First-principles data

formula	symmetry	case	observed	functional	remark	result
HgFeC₄N₄S₄	I4̄	Br(S), 1 in 8	-	GGA-PBEsol	-	a-axis length 11.21 angstrom; c 4.691 angstrom; average distance from the dopant atom to the nearest neighboring atom 1.792 angstrom; relative change in volume per atom 1.694 %
AgBGeO4	I-4	Zn substituting for B, 1 in 4	-	GGA-PBEsol	doubtful: the moment doesn't fit the electron count, so bands are partly filled on this k-mesh	net spin magnetic moment per cell 0.774 μ_B; maximum local spin moment 0.104 μ_B
Ti₄C₃O	Cmmm	V(O)[0], 32-atom cell	-	AM05	-	average DOS within approximately ±0.4 eV of the Fermi level 0.316 states/eV per atom
Hf₄N₅	I4/m	V(N)[0] (5-fold site), 36-atom cell	-	HSE	-	average DOS within approximately ±0.4 eV of the Fermi level 0.171 states/eV per atom
(1 1 0)-oriented Zr₄Ag surface	I4/m	15.1 Å film	-	DFT-LDA	-	average DOS within approximately ±0.2 eV of the Fermi level 1.296 states/eV per atom
Ba2Pb4HfO8	I4/mmm	-	-	r²SCAN	-	electron band mass 0.44 m₀
Ba₂GeTe₅	Cm	V(Te)[0] (site 2 of 4), 32-atom cell	-	MS1	-	average DOS within approximately ±0.4 eV of the Fermi level 0.123 states/eV per atom
HfZrS₃Se	C2/m	2D sheet, 2 layers	-	rVV10	-	calculated band gap E_g 0.79 eV
(0 1 0)-oriented TiNbMo₅ surface	Fmm2	11.2 Å film	-	GGA-PBEsol	-	surface energy γ 2.80 J m-2
CdIn2GeO6	R3	neutral In-on-Ge antisite, 40-atom cell	-	r2SCAN+rVV10	-	net spin magnetic moment per cell 1 μ_B; maximum local spin moment 0.091 μ_B
ScNi9In2	C2/m	Pb substituting for In, 1 in 6	-	HSE	doubtful: the cell isn't fully relaxed	average DOS within approximately ±0.4 eV of the Fermi level 0.327 states/eV per atom; DOS spin polarization near E_F -11.00 %; net spin magnetic moment per cell 18.69 μ_B; maximum local spin moment 0.883 μ_B
Mn₃Pt	Pm3̄m	-	ordered moment = 3 μB (for Mn, give or take 0.3, at 77 K, by neutron diffraction, on a powder)	r²SCAN	-	average DOS within approximately ±0.4 eV of the Fermi level 1.095 states/eV per atom; DOS spin polarization near E_F 28.16 %; maximum local spin moment 3.072 μ_B
Sr2AgGa4Ge3	C222	In substituting for Ga (site 2 of 3), 1 in 12	-	r²SCAN	-	substitution energy 0.32 eV
(101̄0)-oriented Y₃Ag₃Si₂Ge surface	P6̄2m	6.0 Å film	-	HSE	-	work function Φ 2.99 eV
Ta3V3SiGe2	P-62m	-	-	SevenNet-l3i5 (machine-learned potential)	-	second-order elastic constant C44 86.47 GPa; frequency of the highest optical mode at Γ in the computed cell 354.1 1/cm; enthalpy of mixing ΔH_mix from the P6̄2m end members TaVGe and TaVSi -22.74 meV/atom; Poisson's ratio (Hill) 0.346; polycrystalline longitudinal elastic wave velocity v_l 4.878 km/s; v_t (polycrystal) 2.368 km/s
Ta2SnSe4	Cm	neutral Ta-on-Se antisite (3-fold site), 35-atom cell	-	HSE	-	average DOS within approximately ±0.4 eV of the Fermi level 0.221 states/eV per atom